| compound | symmetry | case | measured | method | remark | result |
|---|---|---|---|---|---|---|
| AgIr | Cmmm | - | - | GGA-PBEsol | - | enthalpy of formation 0.41 eV/atom |
| O₂Sn | P3₂21 | - | O2Sn (rutile, P42/mnm): band gap = 3.8 eV (powder, UV-vis-NIR diffuse reflectance) | HSE | - | calculated direct band gap 3.411 eV |
| O₄SiTi | Cmmm | +0.5% (010) biaxial strain | - | MS2 | - | calculated direct band gap 1.459 eV |
| N₂SiZn | R3̄m | - | - | LDA | - | enthalpy of formation -0.67 eV/atom |
| VTaN2 | P-3m1 | - | - | GGA-PBEsol | - | average volume per atom 9.6 Å³/atom |
| S₈Sn₃Zr | - | two-dimensional structure, biaxial in-plane strain ε = +2.4% | - | GGA-PBEsol | - | hole effective mass mh* harmonically averaged over directions 0.383 m_e; energy relative to the unstrained structure 11.16 meV atom⁻¹; average in-plane stress σ2D (+ tensile, − compressive) 1.865 N/m |
| C₂SiTi | R3m | lattice parameters set to GeSiC₂ values | - | GGA-PBE | - | lowest zone-centre optic mode frequency (negative when imaginary) -152.7 1/cm |
| ordered Mg₀.₅Hg₀.₅Se₀.₅Te₀.₅ | R3m | - | - | SevenNet-0 (machine-learned potential) | - | average volume per atom 32.2 Å³/atom |
| O₆Si₂Ti | C2 | - | - | SevenNet-0 (machine-learned potential) | - | enthalpy of formation -2.91 eV/atom |
| HfTaTi2Si4 | Pmm2 | at 6 GPa | - | GGA-PBEsol | - | density of states within about 0.2 eV of the Fermi energy 0.566 states/eV per atom |
| Mo2VN3 | P-6 | - | - | GGA-PBEsol | - | mass per unit volume 7.845 g cm⁻³; ⟨dNN⟩ 2.000 Å; lattice parameter a 5.026 Å; unit-cell parameter c 2.757 Å; mean first-shell distance ⟨R⟩ for the Mo site 2.055 Å |
| ordered Sc₀.₄In₀.₄Al₀.₂N | I4mm | uniaxial [001] strain of +1.6% | - | GGA-PBE | - | lattice parameter a 3.193 Å; unit-cell parameter c 22.97 Å; mass per unit volume 5.909 g cm⁻³; ⟨dNN⟩ 2.168 Å; distance from nitrogen to the closest atom in its first coordination shell 2.062 Å; maximum first-shell N–neighbour separation r_max 2.656 Å |
| Cd6S2Se3Te | P31m | -1.2% uniaxial strain along [0001] | - | GGA-PBEsol | - | lattice parameter a 7.461 Å; unit-cell parameter c 6.919 Å; mass per unit volume 5.491 g cm⁻³; ⟨dNN⟩ 2.586 Å; distance from selenium to the closest atom in its first coordination shell 2.632 Å; maximum first-shell Se–neighbour separation r_max 2.637 Å |
| N₂TaW | P6̄ | - | - | rev-vdW-DF2 | - | density of states within about 0.4 eV of the Fermi energy 0.471 states/eV per atom |
| BaTiO3 | Amm2 | at 6 GPa | BaTiO3 (tetragonal, P4mm) at ambient pressure: smallest direct gap = 3.13 eV (single crystal, 298 K, from k^2 extrapolation, optical absorption edge) | GW (G₀W₀@LDA) | - | calculated direct band gap 4.044 eV |
| Re₃Ru₅ | Pmm2 | - | - | MACE-MPA-0 (machine-learned potential) | - | Voigt–Reuss–Hill shear modulus 179.3 GPa; VRH Young's modulus 461.0 GPa |
| ordered In₀.₇₅Ga₀.₂₅Te₀.₅Se₀.₅ | P3m1 | uniaxial [11̄00] strain of +1% | - | PBE+D3(BJ) | - | lattice parameter a 4.132 Å; unit-cell parameter c 16.85 Å; mass per unit volume 5.547 g cm⁻³; ⟨dNN⟩ 2.678 Å; distance from gallium to the closest atom in its first coordination shell 2.607 Å; maximum first-shell Ga–neighbour separation r_max 2.699 Å |
| PtMoSeTe3 | - | sheet | - | GGA-PBEsol | doubtful | electron work function 4.26 eV |
| FePd | Pm3̄m | - | FePd (disordered fcc, Fm-3m): saturation moment per atom = 1.5 μB (298 K, atomically disordered) | GGA-PBEsol | not the ground state | net magnetic moment μ 1.70 Bohr magnetons per atom |
| C₅Nb₂TaW₃ | Cm | +1% (010) biaxial strain | - | MACE-MPA-0 (machine-learned potential) | - | energy relative to the unstrained structure 3.105 meV atom⁻¹; half-trace of the in-plane stress tensor (compression negative) 4.136 GPa |
| ClCsI₂Pb | Pmmm | - | - | HSE | - | calculated direct band gap 3.091 eV |
| CuCrNI | R3m | at 1 GPa | - | rev-vdW-DF2 | not the ground state | average volume per atom 17.2 Å³/atom |
| GeHf2N4 | R3m | - | - | rev-vdW-DF2 | - | electron effective mass 0.16 m_e |
| MoRu₃Si₃Zr₂ | Amm2 | uniaxial [100] strain of -1% | - | GGA-PBEsol | - | average volume per atom 14.9 Å³/atom |